Simulation summary

When Ga3PAs2 (P63mc) (-0.8% biaxial strain in the (10-10) plane) is calculated with PET-MAD-S 1.6 (machine-learned potential), the atomic volume is 22 Å3/atom.

We ran MACE-MPA-0 (machine-learned potential) on K2NiF4-type Sr2RuO4 and found that its atomic volume is 14 Å3/atom. In experiments on Sr2RuO4 (I4/mmm), the volume is 13.56 Å³/atom (diffraction).

We ran PBEsol on wurtzite BeS (P63mc) and found that its atomic volume is 14 Å3/atom.

We ran PET-OMAD-S (machine-learned potential) on GeSi2 (P3m1) (-0.8% biaxial strain in the (11-20) plane) and found that its atomic volume is 21 Å3/atom.